Simulation summary

Q: What does PBEsol give for KO3Br [R3m, No. 160] (+3.6% biaxial strain in the (0001) plane, other dimensions held)?
A: The calculated band gap is 3.80 eV.

When CuBr (zincblende, F-43m) is measured, the band gap is 3.1 eV (low-temperature data where available).
Task: estimate the PBEsol result for copper monobromide [Fm-3m, No. 225] (remark: doubtful: the gap is so narrow that the bands may be crossed or inverted).
Answer: calculated band gap 0.06 eV

As measured, unstrained ZnTe (F-43m) has a band gap of 2.26 eV.
Task: estimate the PBE+D3(BJ) result for zincblende zinc telluride (+1.6% biaxial strain in the (001) plane, other dimensions held).
Answer: calculated band gap 1.12 eV

In experiments on LaAlO3 (R-3c) at ambient pressure, the band gap is 5.6 eV (single crystal, optical measurement).
Task: estimate the HSE06@PBE result for rhombohedral perovskite lanthanum aluminium oxide (at 4 GPa).
Answer: calculated band gap 5.87 eV

Experiment gives Si (cubic, Fd-3m) at ambient pressure a band gap of 1.12 eV (298 K).
Task: estimate the GW (G0W0@PBE) result for diamond cubic elemental silicon (at 6 GPa).
Answer: calculated band gap 0.96 eV

Q: What does HSE06 give for SiSn [P3m1, No. 156]?
A: The calculated band gap is 1.04 eV.

Experimentally, unstrained ZnS (P63mc) has a band gap of 3.87 eV.
Q: What does HSE06@PBE give for wurtzite zinc monosulfide [P63mc, No. 186] (+1.5% biaxial strain in the (0001) plane)?
A: The calculated band gap is 3.40 eV.

As measured, Al0.5In0.5N (alloy, wurtzite, P63mc) has an optical gap of 2.56 eV (film, sputtered on sapphire, degenerate n-type 10^20-10^21 cm-3, Burstein-Moss shifted).
Q: What does PBEsol give for InAlN2 [P3m1, No. 156]?
A: The calculated band gap is 0.95 eV.

Measurements on GaAs (F-43m) find a band gap of 1.42 eV (298 K, direct).
Task: estimate the HSEsol result for zincblende gallium monoarsenide [F-43m, No. 216].
Answer: calculated band gap 1.32 eV

Measurements on LiGaS2 (orthorhombic Pna21) find a band gap of 4.15 eV (single crystal, optical absorption).
Task: estimate the PBE0 result for LiGaS2 [I-42d].
Answer: calculated band gap 5.00 eV

As measured, CdTe (P63mc) has a band gap of 1.47 eV (film, UV-Vis absorption).
Q: What does SCAN give for wurtzite cadmium(II) telluride [P63mc, No. 186]?
A: The calculated band gap is 1.05 eV.

Experimentally, AlN (P63mc) has a band gap of 6.2 eV (2H, direct).
Task: estimate the r²SCAN result for wurtzite AlN [P63mc].
Answer: calculated band gap 4.67 eV

Measurements on BaS3 (P-421m) find a band gap of 2.51 eV (nanostructure, diffuse reflectance).
Task: estimate the mBJ result for barium trisulfide [P-421m, No. 113].
Answer: calculated band gap 2.29 eV

Task: estimate the HSE06@PBE result for calcite LuBO3 [R-3c].
Answer: calculated band gap 7.06 eV

Task: estimate the r²SCAN result for NaSbF6 [Fm-3m] (at 10 GPa).
Answer: calculated band gap 6.61 eV

Task: estimate the HSE06 result for T2-MgAl2C2 (+0.8% biaxial strain in the (11-20) plane).
Answer: calculated band gap 2.50 eV

Q: What does PW91 give for fluorite-type cobalt disilicide?
A: The calculated band gap is 0.00 eV.

Q: What does HSE06@PBE give for cubic mercury difluoride (-1.6% uniaxial strain along [111])?
A: The calculated band gap is 2.90 eV.

Measurements on unstrained BaF2 (Fm-3m) find a band gap of 10.5 eV.
Task: estimate the PBEsol result for cubic BaF2 [Fm-3m] (+2.4% uniaxial strain along [001]).
Answer: calculated band gap 6.66 eV

When PbF2 (Fm-3m) is measured, the band gap is 5.0 eV (CaF2 type, approximate).
Task: estimate the GW (G0W0@PBE) result for β-plumbous fluoride.
Answer: calculated band gap 6.23 eV

Task: estimate the LDA (VWN) result for ZrHf3C4 [Pmmm, No. 47] (on the lattice of ZrTa3C4).
Answer: calculated band gap 0.00 eV

Q: What does PBEsol give for Zr2As2S [P-3m1, No. 164]?
A: The calculated band gap is 0.00 eV.

When ZnS0.5Te0.5 (alloy) is measured, the band gap is 2.36 eV.
Task: estimate the GLLB-SC result for Zn2TeS [P-4m2, No. 115].
Answer: calculated band gap 1.84 eV

In experiments on unstrained BAs (zincblende, F-43m), the band gap is 1.82 eV.
Task: estimate the HSE06 result for cubic boron monoarsenide (+3% biaxial strain in the (001) plane, other dimensions held).
Answer: calculated band gap 1.51 eV

In experiments on unstrained AlAs (F-43m), the band gap is 2.13 eV (indirect).
Q: What does LAK give for zinc-blende AlAs [F-43m] (+1.5% uniaxial strain along [111])?
A: The calculated band gap is 2.15 eV.

Q: What does PW91 give for B2AsSb [P-4m2]?
A: The calculated band gap is 0.83 eV.

Task: estimate the PBE result for TaWSi4 [P4/mmm, No. 123].
Answer: calculated band gap 0.00 eV

Task: estimate the PBEsol result for B2PSb [R3m, No. 160] (+1% biaxial strain in the (0001) plane).
Answer: calculated band gap 0.37 eV

Task: estimate the PBEsol result for NaN3 [R-3m] (+3% uniaxial strain along [0001]).
Answer: calculated band gap 3.88 eV

Q: What does PBE give for antifluorite dipotassium telluride (+1% biaxial strain in the (001) plane)?
A: The calculated band gap is 2.14 eV.

Task: estimate the r²SCAN result for GaBPSb [P3m1, No. 156] (+4.5% biaxial strain in the (0001) plane).
Answer: calculated band gap 0.41 eV

Experimentally, unstrained SrTe (Fm-3m) has a smallest direct gap of 3.6 eV (optical spectroscopy).
Q: What does PBE0@PBE give for B1 strontium monotelluride (+2.4% biaxial strain in the (110) plane, other dimensions held)?
A: The calculated band gap is 3.14 eV.